Calculated properties

SnGeSi4 (P3m1) by PBE → formation energy from the elements 0.11 eV atom⁻¹
W3MoB8 (P3m1) by LDA (remark: doubtful: it includes the strain energy of another functional's geometry) → formation energy from the elements -0.40 eV atom⁻¹
Br2Cl3F3 (Cm) by PBE+D3(BJ) → formation energy from the elements -0.55 eV atom⁻¹
LiCu3O2 (R-3m) by r2SCAN+D4 (remark: doubtful: it includes the strain energy of another functional's geometry) → formation energy from the elements -0.84 eV atom⁻¹
TiSnO (P3m1) by r2SCAN (remark: doubtful: it includes the strain energy of another functional's geometry) → formation energy from the elements -1.59 eV atom⁻¹
Mg3ZnSeTe3 (R3m) by AM05 → formation energy from the elements -0.75 eV atom⁻¹
ordered Mg0.5Cd0.5Se (R-3m) by vdW-DF-cx → formation energy from the elements -0.94 eV atom⁻¹
Cu5NiSn2 (Amm2) by PBE (remark: doubtful: it includes the strain energy of another functional's geometry) → formation energy from the elements 0.05 eV atom⁻¹
CsHgSb (P63/mmc) by SevenNet-l3i5+D3(BJ) (machine-learned potential) → formation energy from the elements -0.39 eV atom⁻¹
ordered PbS0.5Se0.5 (Amm2) by PBE (remark: doubtful: it includes the strain energy of another functional's geometry) → formation energy from the elements -0.50 eV atom⁻¹
α-CsPbI3 (Pm-3m) by LAK → formation energy from the elements -1.33 eV atom⁻¹ [experiment: CsPbI3 (Pnma): formation enthalpy = -538.9 kJ/mol (solution calorimetry in DMSO)]
ordered GaP0.5Sb0.5 (P3m1) by PET-MAD-S 1.6 (machine-learned potential) → formation energy from the elements -0.28 eV atom⁻¹